DFT results

Task: estimate the PBE result for InGaAsSb (space group R3m) (at 4 GPa).
Answer: frequency of the lowest Γ-point optical mode (negative values denote imaginary frequencies) 37.39 cm^-1

Task: estimate the PBE result for L10 ZnPt.
Answer: atomic volume 15 A^3/atom
Experimentally, it has a volume of 14.40 Å³/atom (diffraction).

Q: What does revTPSS give for B2 CoAl (space group Pm-3m)?
A: The atomic volume is 11 A^3/atom.

Task: estimate the LDA result for ordered Mg₀.₅Zn₀.₅WO₄ (space group P2).
Answer: calculated VBM–CBM gap 3.0 eV

Q: What does r2SCAN give for PtZrGe (space group F-43m)?
A: The electron effective mass m* is 1.11 mₑ.

Q: What does PBE give for HfAl₆SrO₁₂ (space group C2) ((001) in-plane biaxial strain of +1.5%)?
A: The ΔE vs. the undeformed cell is 1.499 meV/atom and the mean in-plane stress (negative in compression) is 1.544 GPa.

Task: estimate the PBEsol result for NbWC (space group P4/nmm).
Answer: atomic volume 13 A^3/atom

Task: estimate the PBEsol result for ordered Ba₀.₅Ca₀.₅ZrO₃ (space group P4/mmm).
Answer: mass per unit volume 5.316 g/cc, mean distance to the closest neighbouring atom 2.229 Å, lattice constant a 4.146 Å, c-axis length 8.286 Å and average Ca-site bond length (12 nearest neighbors) 2.890 Å

Q: What does r2SCAN give for GaB₄N₅ (space group R3m) ((10-10) in-plane biaxial strain of +2%)?
A: The electron effective mass m* is 0.50 mₑ.

Task: estimate the PBE result for VNb₂TaO₁₀ (space group Amm2) (remark: doubtful: it includes the strain energy of another functional's geometry).
Answer: heat of formation -2.6 eV/atom

Q: What does PET-MAD-S 1.6+D3(BJ) (machine-learned potential) give for ordered GaTe₀.₂₅Se₀.₅S₀.₂₅ (space group P3m1)?
A: The atomic volume is 25 A^3/atom.

Q: What does PET-OMat-S (machine-learned potential) give for Al₃NiRhIr (space group P4mm)?
A: The Voigt–Reuss–Hill shear modulus is 86.08 GPa, the Young's modulus E in the Hill approximation is 224.4 GPa, the elastic constant C11 is 287.1 GPa, the elastic constant C12 is 126.2 GPa, the elastic constant C13 is 161.8 GPa and the elastic constant C33 is 237.4 GPa.

Q: What does PBEsol give for an ultrathin sheet of HfS₂?
A: The ionization potential (IP) is 6.3 eV.

Task: estimate the MACE-MPA-0 (machine-learned potential) result for CoCdO₂ (space group R3m) (remark: not the ground state).
Answer: elastic constant C44 11.49 GPa, polycrystalline Poisson's ratio ν (Hill average) 0.412, longitudinal wave speed cL in a polycrystal 4.966 km/s, polycrystalline shear wave velocity 1.917 km/s and Debye temperature ΘD from the average sound velocity 265.9 K

Q: What does LDA give for AlSiGeTaO₈ (space group I-4m2) ((001) in-plane biaxial strain of +1%)?
A: The calculated VBM–CBM gap is 3.7 eV.

Task: estimate the GLLB-SC result for PbFCl-type ZrOS ((110) in-plane biaxial strain of -1.2%).
Answer: electron effective mass m* 0.41 mₑ

Task: estimate the LDA result for an ultrathin sheet of PbTe (keeping the SnTe lattice).
Answer: mean distance to the closest neighbouring atom 3.002 Å, z_max − z_min of the atomic positions 3.410 Å and average Pb-site bond length (5 nearest neighbors) 3.130 Å

Task: estimate the MACE-MPA-0 (machine-learned potential) result for Ca2Au2Pb (space group P4/mbm) (-1% uniaxial strain along [110]).
Answer: ΔE vs. the undeformed cell 0.407 meV/atom and uniaxial stress (tension positive) -0.510 GPa

Task: estimate the PBEsol result for NaLiS (space group P63/mmc).
Answer: static k value 19

Task: estimate the PBEsol result for Sn₄Cu₂AuCo (space group P2/m) ((001) in-plane biaxial strain of -3%).
Answer: N(E) within ~0.2 eV of EF 0.505 states/eV per atom, ΔE vs. the undeformed cell 16.29 meV/atom and mean in-plane stress (negative in compression) -4.473 GPa

Q: What does LDA (VWN) give for La₂GeBr₂ (space group R-3m)?
A: The electron effective mass m* is 0.34 mₑ.

Q: What does GW (G₀W₀@PBE) give for inverse perovskite BaLiF₃?
A: The calculated VBM–CBM gap is 9.9 eV.
As measured, it has an optical gap of 10.08 eV (single crystal, VUV absorption edge).

Q: What does PBE give for Ti₂SnPb₃O₉ (space group P4/mmm)?
A: The mass per unit volume is 8.342 g/cc, the mean distance to the closest neighbouring atom is 2.148 Å, the lattice constant a is 4.029 Å, the c-axis length is 12.02 Å and the average Sn-site bond length (6 nearest neighbors) is 2.045 Å.

Q: What does PBEsol give for KLaTi2O6 (space group P4/mmm)?
A: The heat of formation is -3.2 eV/atom.

Q: What does rSCAN give for Fe₃Mn (space group P4/mmm) ((110) in-plane biaxial strain of -2%)?
A: The N(E) within ~0.2 eV of EF is 1.089 states/eV per atom, the average electron speed at the Fermi level is 3.038 10⁵ m/s, the spin polarisation of the electronic states near the Fermi level is 7.96 % and the largest atomic spin magnetic moment is 2.521 μB.

Task: estimate the non-SCC DFTB (tight binding) result for SiO2 (space group P3121) (+3.6% biaxial strain in the (0001) plane) (remark: doubtful).
Answer: atomic volume 13 A^3/atom
In experiments on unstrained SiO2 (P3221), the volume is 12.58 Å³/atom (298 K, diffraction).

Q: What does PBEsol give for an ultrathin sheet of ZrSSe?
A: The lattice constant a is 3.687 Å, the mean distance to the closest neighbouring atom is 2.590 Å, the z_max − z_min of the atomic positions is 3.026 Å, the distance from selenium to the closest atom in its first coordination shell is 2.684 Å and the longest Se–neighbour distance in the first coordination sphere is 2.684 Å.

Task: estimate the LDA result for L12 Cu₃Au (under uniaxial strain of +3% in the [001] direction).
Answer: atomic volume 12 A^3/atom
When unstrained Cu3Au (Pm-3m) is measured, the volume is 13.08 Å³/atom (diffraction).

Q: What does GFN1-xTB (tight binding) give for ordered PbSe₀.₅Te₀.₅ (space group Pm) ((010) in-plane biaxial strain of -3%)?
A: The ΔE vs. the undeformed cell is 21.67 meV/atom and the mean in-plane stress (negative in compression) is -3.412 GPa.

Q: What does PET-OMat-S (machine-learned potential) give for VZrCo₆Ge₅ (space group P-6m2)?
A: The atomic volume is 13 A^3/atom.

Task: estimate the PBE result for HfC (space group Fm-3m) (keeping the TiC lattice).
Answer: compression modulus 516 GPa
In the lab, unstrained HfC (B1 NaCl, Fm-3m) shows a bulk modulus of 242 GPa (298 K).

Q: What does PBEsol give for NbTiO₄ (space group P-4m2) (at 3 gigapascals)?
A: The lattice constant a is 3.436 Å, the c-axis length is 5.024 Å, the mass per unit volume is 5.734 g/cc, the mean distance to the closest neighbouring atom is 1.959 Å, the distance from titanium to the closest atom in its first coordination shell is 1.958 Å and the longest Ti–neighbour distance in the first coordination sphere is 1.958 Å.